DFT results

We ran r2SCAN+SOC on Li₂Al₂SiS₆ [No. 9] and found that its formation energy per atom is -1.28 eV/atom. We ran Tersoff (force field) on 4H-silicon and found that its V/N is 20.0 Å³ per atom. Experimentally, Si (Fd-3m) has a volume of 20.02 Å³/atom (diffraction). When LaHBrI [No. 164] is calculated with MS-B86bl (remark: doubtful: it includes the strain energy of another functional's geometry), the formation energy per atom is -1.47 eV/atom. We ran r2SCAN meta-GGA on InGa₂B₂Bi₅ [No. 160] and found that its mass per unit volume is 7.648 g/cm³, its average nearest-neighbor distance is 2.554 Å, its lattice parameter a is 4.280 Å, its length of lattice vector c is 54.22 Å and its average distance from the Bi site to the atoms in its nearest-neighbour shell is 2.610 Å. We ran MACE-MPA-0 (machine-learned potential) on Mo₂RhNi [No. 123] and found that its shear modulus (VRH average) is 116.0 GPa, its Young's modulus E in the Hill approximation is 303.6 GPa, its C11 is 431.9 GPa, its C12 is 183.3 GPa, its C13 is 194.4 GPa and its C33 is 378.6 GPa. When LaY5Sb6 [C2/m] is calculated with r2SCAN meta-GGA, the lattice parameter a is 7.681 Å, the cell parameter along the b axis is 13.31 Å, the length of lattice vector c is 7.683 Å, the mass per unit volume is 5.895 g/cm³, the average nearest-neighbor distance is 3.103 Å and the angle between the a and c axes of the conventional cell is 109.5 degrees. When K₂CdSiTe₄ [No. 121] (under biaxial strain of +1% in the (110) plane) is calculated with DFT-LDA, the calculated minimum direct band gap is 1.055 eV. We ran MACE-MPA-0+D3(BJ) (machine-learned potential) on C14H24Si2 [C2/m] (at 2 GPa) and found that its V/N is 9.1 Å³ per atom. Experimentally, C14H24Si2 (C2/m) at ambient pressure has a volume of 10.27 Å³/atom (173 K, diffraction). We ran HSE06 hybrid DFT on Sc4AsS4 [C2/m] and found that its calculated bandgap is 0.00 eV. We ran PBEsol+U on K₂PbMnV₂O₈ [No. 164] and found that its highest spin magnetic moment among all atomic sites is 4.585 μB. When Mg₇S₅Se₂ [No. 166] is calculated with mBJ, the calculated bandgap is 3.03 eV. We ran PBE0-1/3 on NaLuRhSb [P-42m] (remark: doubtful: the k-mesh, or the interpolation on it, may be too coarse) and found that its calculated bandgap is 0.75 eV.